Computed values

Crystal & Space group & System & Method & Remark & Result & expt. \\
\hline
B19 WIr & - & - & r2SCAN & - & lattice parameter a 4.466 Å; b 2.769 Å; unit-cell parameter c 4.835 Å; density ρ 20.88 g cm⁻³; mean nearest-neighbour distance 2.727 Å; mean nearest-neighbour (NN) distance of iridium for a coordination number of 12 2.768 Å & a = 4.452, b = 2.76, c = 4.811 Å (diffraction, on the paper's own axes) \\
Sr3Mg3In8 & Immm & - & r2SCAN & - & lattice parameter a 4.888 Å; b 10.85 Å; unit-cell parameter c 14.48 Å & - \\
V4Cr & R-3m & - & r2SCAN & - & lattice parameter a 4.152 Å; unit-cell parameter c 12.87 Å & - \\
Sn2SSe3 & Pmn21 & - & HSE06+D3 & - & lattice parameter a 3.773 Å; b 6.527 Å; unit-cell parameter c 12.67 Å; density ρ 5.389 g cm⁻³; mean nearest-neighbour distance 2.636 Å; average layer-to-layer distance 6.336 Å & - \\
Hf3TiS3Se5 & Pm & - & r2SCAN+D3(BJ) & - & lattice parameter a 6.064 Å; b 3.660 Å; unit-cell parameter c 12.65 Å; density ρ 6.354 g cm⁻³; mean nearest-neighbour distance 2.550 Å; conventional-cell β 90.62 degrees & - \\
triclinic CuWO4 & - & - & r2SCAN & not the ground state & lattice parameter a 4.717 Å; b 4.872 Å; unit-cell parameter c 5.872 Å & a = 4.709, b = 5.845, c = 4.884 Å (triclinic cuproscheelite, powder x-ray diffraction, on the paper's own axes) \\
Zn3Ga2Ge3N8 & Cmm2 & Bi atom occupying a Ge lattice site (site 2 of 2), 1 in 6 & r2SCAN & - & lattice parameter a 6.476 Å; b 6.446 Å; unit-cell parameter c 9.198 Å; mean dopant-site bond length (CN = 4) 2.217 Å; ΔV/V (per-atom volumes) 3.793 % & - \\
TiNbSe & P4/nmm & - & r2SCAN+D3(BJ) & - & lattice parameter a 3.345 Å; unit-cell parameter c 9.806 Å; density ρ 6.652 g cm⁻³; mean nearest-neighbour distance 2.643 Å; average layer-to-layer distance 9.806 Å & - \\
K2NiF4-type Ca2SiO4 & I4/mmm & Pd substituting for Ca, 1 in 10 & r2SCAN & - & lattice parameter a 3.551 Å; unit-cell parameter c 11.76 Å; mean dopant-site bond length (CN = 9) 2.524 Å; ΔV/V (per-atom volumes) -0.392 % & - \\
Fr2AgBiI6 & Fm-3m & Pb substituting for Bi, 1 in 4 & r2SCAN & - & lattice parameter a 12.16 Å; mean dopant-site bond length (CN = 6) 3.154 Å; ΔV/V (per-atom volumes) -0.351 % & - \\
TiTa5 & P21/m & W atom occupying a Ti lattice site, 1 in 4 & r2SCAN & - & lattice parameter a 5.706 Å; b 4.657 Å; unit-cell parameter c 8.527 Å; mean dopant-site bond length (CN = 8) 2.803 Å; ΔV/V (per-atom volumes) -0.342 % & - \\
gamma-InSe & R3m & - & r2SCAN+rVV10 & - & lattice parameter a 4.023 Å; unit-cell parameter c 25.25 Å & a = 4, c = 24.946 Å (γ-3R, single crystal) \\